DFT results

DFT (PBE) predicts that Rb2S3 (space group Cmc21) (-0.5% biaxial strain in the (100) plane) has a cell parameter a of 7.591 Å, a lattice constant b of 10.64 Å, a c-axis length of 7.900 Å, a theoretical density of 2.780 g cm⁻³, a mean nearest-neighbour distance of 2.589 Å and a smallest first-neighbour distance of rubidium of 3.271 Å. In experiments on Rb2S3 (Cmc21), a = 7.513, b = 10.375, c = 7.769 Å (diffraction, on the paper's own axes). In experiments on unstrained Rb2S3 (Cmc21), the density is 2.68 g/cm³. DFT (PBE) predicts that zinc tin trioxide (space group P2/c) has a cell parameter a of 7.973 Å, a lattice constant b of 5.298 Å, a c-axis length of 5.537 Å, a theoretical density of 6.592 g cm⁻³, a mean nearest-neighbour distance of 2.023 Å and a cell angle beta (conventional cell) of 91.02 deg.